DFT results

ordered Cd0.5Zn0.5O in Cm (under biaxial strain of -0.75% in the (001) plane) was studied in DFT-PBE, where its a equals 12.55 Å, its unit-cell parameter b equals 3.418 Å, its unit cell dimension c equals 8.355 Å, its ρ equals 6.011 g/cc, its average nearest-neighbor distance equals 2.067 Å and its shortest O nearest-neighbour distance equals 2.003 Å.
Within PBE+U, K2V9O19 in C2/m is found to have an a of 12.66 Å, a unit-cell parameter b of 3.838 Å, a unit cell dimension c of 15.51 Å and a lattice angle β of the conventional cell of 104.1 degrees.
Within DFT-PBEsol, HfSnGe2O8 in Cmm2 (-2.4% biaxial strain in the (010) plane) is found to have an a of 6.343 Å, a unit-cell parameter b of 6.589 Å, a unit cell dimension c of 5.977 Å, a ρ of 7.584 g/cc, an average nearest-neighbor distance of 1.898 Å and a shortest O nearest-neighbour distance of 1.851 Å.
Within DFT (r2SCAN), Ba10InAl10Bi in Pmm2 (under biaxial strain of +1.6% in the (001) plane) is found to have an a of 6.171 Å, a unit-cell parameter b of 11.46 Å, a unit cell dimension c of 10.47 Å, a ρ of 4.411 g/cc, an average nearest-neighbor distance of 3.186 Å and a shortest Bi nearest-neighbour distance of 3.542 Å.
Within DFT (r2SCAN), Ta2NbWMo2 in Cmm2 is found to have an a of 3.221 Å, a unit-cell parameter b of 4.622 Å, a unit cell dimension c of 13.47 Å, a ρ of 13.75 g/cc, an average nearest-neighbor distance of 2.758 Å and a shortest Nb nearest-neighbour distance of 2.765 Å.
A two-dimensional structure of LaZrBr2 was studied in DFT-PBE, where its a equals 3.765 Å, its average nearest-neighbor distance equals 2.934 Å, its distance between the outermost atomic planes equals 6.678 Å, its shortest Br nearest-neighbour distance equals 2.820 Å and its longest center-to-vertex distance in the Br coordination polyhedron equals 3.048 Å.
Within DFT-PBEsol, La2HgPbSi2 in Imm2 (+1.5% uniaxial strain along [100]) is found to have an a of 4.443 Å, a unit-cell parameter b of 4.531 Å, a unit cell dimension c of 15.13 Å, a ρ of 8.089 g/cc, an average nearest-neighbor distance of 2.789 Å and a shortest Si nearest-neighbour distance of 2.477 Å.
Within DFT-PBE, TiGeO4 in Cmmm (under biaxial strain of +2% in the (100) plane) is found to have an a of 6.427 Å, a unit-cell parameter b of 6.635 Å, a unit cell dimension c of 2.979 Å, a ρ of 4.824 g/cc, an average nearest-neighbor distance of 1.949 Å and a shortest Ti nearest-neighbour distance of 1.955 Å.
Within DFT-PBEsol, TiTa2V5C4 in P3m1 (under biaxial strain of -4.5% in the (0001) plane) is found to have an a of 2.818 Å, a unit cell dimension c of 19.00 Å, a ρ of 9.054 g/cc, an average nearest-neighbor distance of 2.014 Å, a shortest Ti nearest-neighbour distance of 2.069 Å and a longest center-to-vertex distance in the Ti coordination polyhedron of 2.069 Å.
Within DFT-PBE, TaWMo2 in P2/m is found to have an a of 2.785 Å, a unit-cell parameter b of 4.502 Å, a unit cell dimension c of 5.315 Å, a ρ of 14.08 g/cc, an average nearest-neighbor distance of 2.759 Å and a lattice angle β of the conventional cell of 99.91 degrees.
Ti2TaVSi4 in Pmmm (+1.5% uniaxial strain along [010]) was studied in DFT (r2SCAN), where its a equals 3.510 Å, its unit-cell parameter b equals 4.459 Å, its unit cell dimension c equals 7.412 Å, its ρ equals 6.298 g/cc, its average nearest-neighbor distance equals 2.533 Å and its shortest Ta nearest-neighbour distance equals 2.595 Å.
Cd7S6Se in R3m was studied in DFT-PBE, where its a equals 4.221 Å, its unit cell dimension c equals 72.43 Å, its ρ equals 4.718 g/cc, its average nearest-neighbor distance equals 2.575 Å, its shortest Cd nearest-neighbour distance equals 2.563 Å and its longest center-to-vertex distance in the Cd coordination polyhedron equals 2.679 Å.
Within PBE+U, Mg4GdCu in Cmmm is found to have an a of 13.61 Å, a unit-cell parameter b of 20.42 Å and a unit cell dimension c of 3.908 Å.
Li9Sn4 in P63/mmc (+0.8% biaxial strain in the (0001) plane) was studied in DFT-PBE, where its a equals 4.783 Å, its unit cell dimension c equals 25.62 Å, its ρ equals 3.516 g/cc, its average nearest-neighbor distance equals 2.816 Å, its shortest Sn nearest-neighbour distance equals 2.692 Å and its longest center-to-vertex distance in the Sn coordination polyhedron equals 3.369 Å.
AuHO in Aem2 was studied in PBE+D3(BJ) (remark: doubtful), where its a equals 4.096 Å.
KCaCO3F in P-6m2 (under biaxial strain of -1.2% in the (0001) plane) was studied in DFT-PBEsol, where its a equals 5.016 Å, its unit cell dimension c equals 4.470 Å, its ρ equals 2.697 g/cc, its average nearest-neighbor distance equals 1.770 Å, its shortest O nearest-neighbour distance equals 1.292 Å and its longest center-to-vertex distance in the O coordination polyhedron equals 1.292 Å. In the lab, unstrained KCaCO3F (P-6m2) shows a = 5.097, c = 4.455 Å.
Within DFT-PBEsol, GaAl2As3 in Imm2 (under biaxial strain of +3% in the (001) plane) is found to have an a of 4.144 Å, a unit-cell parameter b of 12.43 Å, a unit cell dimension c of 5.508 Å, a ρ of 4.079 g/cc, an average nearest-neighbor distance of 2.485 Å and a shortest As nearest-neighbour distance of 2.484 Å.
wurtzite SiGe in P63mc was studied in DFT-PBE, where its a equals 3.941 Å, its unit cell dimension c equals 6.505 Å, its ρ equals 3.822 g/cc, its average nearest-neighbor distance equals 2.418 Å, its shortest Si nearest-neighbour distance equals 2.418 Å and its longest center-to-vertex distance in the Si coordination polyhedron equals 2.435 Å.
Within PBE+D3(BJ), ZnSnO2 in P4mm (P = 2 GPa) is found to have an a of 3.859 Å, a unit cell dimension c of 4.186 Å, a ρ of 5.757 g/cc, an average nearest-neighbor distance of 2.065 Å and a Zn-site bond length averaged over the 4 nearest neighbours of 2.012 Å.
Within DFT-PBE, Mn2CuCoGe2 in P-6m2 (uniaxial strain ε = +1.6% along [1-100]) is found to have an a of 4.152 Å, a unit cell dimension c of 5.260 Å, a ρ of 8.084 g/cc, an average nearest-neighbor distance of 2.449 Å, a shortest Mn nearest-neighbour distance of 2.593 Å and a longest center-to-vertex distance in the Mn coordination polyhedron of 2.773 Å.
Sn4S7Se in Cm (+3% biaxial strain in the (100) plane) was studied in PBE+D3(BJ), where its a equals 13.07 Å, its unit-cell parameter b equals 3.801 Å, its unit cell dimension c equals 13.15 Å, its ρ equals 4.573 g/cc, its average nearest-neighbor distance equals 2.619 Å and its shortest Se nearest-neighbour distance equals 2.723 Å.
ordered Cd0.875Zn0.125S in P3m1 (under biaxial strain of +0.8% in the (11-20) plane) was studied in DFT-PBEsol, where its a equals 4.086 Å, its unit cell dimension c equals 26.89 Å, its ρ equals 4.776 g/cc, its average nearest-neighbor distance equals 2.485 Å, its shortest S nearest-neighbour distance equals 2.331 Å and its longest center-to-vertex distance in the S coordination polyhedron equals 2.532 Å.
Sr3PrMn4O12 in Amm2 was studied in PBE+U, where its a equals 7.726 Å, its unit-cell parameter b equals 7.708 Å and its unit cell dimension c equals 7.886 Å.
TaNbCN in Pm (uniaxial strain ε = -1.5% along [100]) was studied in DFT (r2SCAN), where its a equals 5.620 Å, its unit-cell parameter b equals 3.274 Å, its unit cell dimension c equals 5.887 Å, its ρ equals 9.194 g/cc, its average nearest-neighbor distance equals 2.033 Å and its shortest N nearest-neighbour distance equals 2.019 Å.